Computed values

Task: estimate the r2SCAN result for AuN2Th2 (I4/mmm, No. 139).
Answer: average volume per atom 21 Å3/atom

When SrCu2Ga (R-3m) is measured, the volume is 20.96 Å³/atom (diffraction).
Q: What does r2SCAN give for SrCu2Ga (R-3m)?
A: The average volume per atom is 21 Å3/atom.

Task: estimate the r2SCAN result for PtGa4 (P4/mmm).
Answer: average volume per atom 19 Å3/atom

Task: estimate the r2SCAN result for BaNi2 (P6/mmm, No. 191).
Answer: average volume per atom 22 Å3/atom

Task: estimate the r2SCAN result for UCo2B2 (I4/mmm).
Answer: average volume per atom 12 Å3/atom

Task: estimate the r2SCAN result for MAB phase AlB2Mo2 (Cmmm, No. 65).
Answer: average volume per atom 11 Å3/atom

Task: estimate the r2SCAN result for HfIr6Ti (P4/mmm, No. 123).
Answer: average volume per atom 15 Å3/atom

Task: estimate the r²SCAN+rVV10 result for YTl6H (P4/nmm).
Answer: average volume per atom 25 Å3/atom

Task: estimate the r2SCAN result for Ge2Sc (Cmcm, No. 63).
Answer: average volume per atom 18 Å3/atom

Task: estimate the r2SCAN result for Ca3NaSbSn (Pmn21, No. 31).
Answer: average volume per atom 31 Å3/atom

Task: estimate the r2SCAN result for BrCl2La2N (C2/c, No. 15).
Answer: average volume per atom 26 Å3/atom

When Li2Sn5 (P4/mbm) is measured, the volume is 23.56 Å³/atom (diffraction).
Q: What does r2SCAN give for Li2Sn5 (P4/mbm, No. 127)?
A: The average volume per atom is 24 Å3/atom.

Task: estimate the r2SCAN result for Cs2FH (Fm-3m, No. 225).
Answer: average volume per atom 25 Å3/atom

Q: What does r2SCAN give for Ba16Re6O37 (C2/m)?
A: The average volume per atom is 16 Å3/atom.

Q: What does r2SCAN give for AgH2La (Cmcm, No. 63)?
A: The average volume per atom is 15 Å3/atom.

Task: estimate the r2SCAN result for Na13Sn3Se2 (I4/mmm).
Answer: average volume per atom 28 Å3/atom